compound, symmetry, theory, remark, result, measured
γ-triphosphorus pentanitride, -, r²SCAN, -, volume 9.4 Å3/atom, volume 9.25 Å³/atom (diffraction)
cesium cobalt chloride (Cs3CoCl5), "I4/mcm, no. 140", r2SCAN+rVV10, the magnetic order is undecided, maximum local magnetic moment 2.48 μ_B; magnetization 0.12 T; min(E_non-FM) − E_FM 0.0 meV per magnetic atom, "ordered moment 3.2 μB (tetragonal, for Co, neutron diffraction)"
Cr4Sb3AsO16, "Fmmm, no. 69", r2SCAN+U, -, heat of formation -1.93 eV/atom, -
cesium chromium hydride (Cs2CrH5), "P4/mmm, no. 123", r²SCAN, -, net magnetization 0.00 μ_B/atom, -
Na2MgSnS4, I-4, r2SCAN+rVV10, -, crystal density 2.65 g/cm3; formation energy ΔE_cp relative to the most competing phases 57 meV per atom; cohesive energy 3.64 eV/atom, -
MgSn(CO3)2, "R-3, no. 148", r²SCAN, -, heat of formation -1.77 eV/atom, -
cubic strontium nickel molybdate, -, r2SCAN+U, -, net magnetization 0.00 μ_B/atom, -
GeSbI2, "P3m1, no. 156", r2SCAN+rVV10, -, crystal density 5.29 g/cm3; formation energy ΔE_cp relative to the most competing phases 35 meV per atom; cohesive energy 2.65 eV/atom, -
strontium iodide, "P-3m1, no. 164", "PBEsol's bands and phonons, by Fröhlich's formula", -, "Fröhlich polaron coupling constant (electron or hole, whichever is larger) 2.6", -
NaSrP, P-62m, HSE06, -, volume 25.3 Å3/atom, -
ScMn6Zn2Ge4, P6/mmm, r²SCAN, -, maximum local magnetic moment 2.86 μ_B; magnetization 0.00 T; absolute DOS spin polarization at E_F 0.0 %; min(E_non-FM) − E_FM -22.1 meV per magnetic atom, -
Pb2Pd(SeO3)2Cl2, "P21/c, no. 14", r²SCAN, -, crystal density 5.84 g/cm3; formation energy ΔE_cp relative to the most competing phases -15 meV per atom; cohesive energy 3.69 eV/atom, Pb2Pd(SeO3)2Cl2 (monoclinic): density 5.897 g/cm³ (calculated from X-ray cell)